Calculated properties

r²SCAN+rVV10 predicts that NaAs in P2₁2₁2₁ has a shear modulus of 11 GPa and a Young's modulus of 29 GPa.

r²SCAN gives Sc₃S₄ in I4/mmm a crystallographic density Dx of 3.17 g/cm^3, an energy relative to the most stable decomposition products of 49 meV atom⁻¹, a cohesive energy of the solid of 5.58 eV atom⁻¹ and a Fermi-level density of states of 0.26 per eV per atom.

r²SCAN gives Na₃LaO₃ in Pm3̄m (temperature: 300, carriers: electrons, doping: 19) an n-type power factor anisotropy at room temperature (AMSET, best-axis peak over worst-axis value at the same doping) of 1.0, a maximum n-type thermoelectric figure of merit at room temperature for an assumed κL of 0.08, a conduction-band deformation potential of 1.1 eV, a high-frequency dielectric constant used as input to AMSET of 3.4 and a static permittivity entered in the AMSET transport calculation of 12.2.

r²SCAN gives In6TeO12 in R-3 an aa component of the lattice thermal conductivity tensor at room temperature (BTE with r2SCAN force constants) of 4.74 W m-1 K-1, a b-axis κl at room temperature obtained by solving the BTE with the r²SCAN functional of 4.74 W m-1 K-1, a lattice thermal conductivity along [001] at room temperature obtained by solving the BTE with r2SCAN force constants of 6.22 W m-1 K-1, a cutoff MFP giving half of the total lattice thermal conductivity at room temperature by the BTE with the r2SCAN meta-GGA of 75.7 nm, an average lattice thermal conductivity κL at room temperature without isotope scattering (Boltzmann transport equation, r2SCAN) of 5.24 W m-1 K-1 and a fractional four-phonon contribution to the inverse lifetime of heat-carrying phonons at room temperature from Boltzmann transport theory at the r2SCAN level of 12.0 %.

r²SCAN gives CuNiF6 in R-3 a crystallographic density Dx of 4.52 g/cm^3, an energy relative to the most stable decomposition products of 19 meV atom⁻¹ and a cohesive energy of the solid of 3.52 eV atom⁻¹.

HSE06 gives SnGeO4 in P3121 a computed direct band gap of 4.32 eV.

r²SCAN+rVV10 gives Sn₃Se₃S in P2₁/m a bulk elastic modulus of 34 GPa.

r²SCAN's bands fitted to HSE06's (with spin-orbit coupling) predicts that Ce₃Pt₃Sb₄ in I4̄3d has a SOC-included HSE06 gap of the input bands of 0.54 eV.

r²SCAN predicts that alpha-cristobalite GaPO₄ has a cell volume per atom of 14 Å3/atom. In the lab, it shows a volume of 13.89 Å³/atom (diffraction).

HSE06 gives HgZn₂Te₃ in Imm2 a computed direct band gap of 1.31 eV.

r²SCAN predicts that Sc5Rh15B in P4/mmm has a relative spread of the superconducting gap over the Fermi surface (r2SCAN, with any SOC correction) of 67 %, a r2SCAN London penetration depth λL in the clean limit, including any SOC correction of 57 nm, a coherence length ξ of the defect-free superconductor from r2SCAN, with any correction for spin-orbit interaction of 349 nm, a r2SCAN λ⟨ω²⟩ with spin-orbit correction where applied of 160 meV² and a logarithmic average phonon frequency ω_log of 15.6 meV.

r²SCAN predicts that Hf₂SiAs₃ in P4̄m2 has an E_f of -0.8 eV atom⁻¹.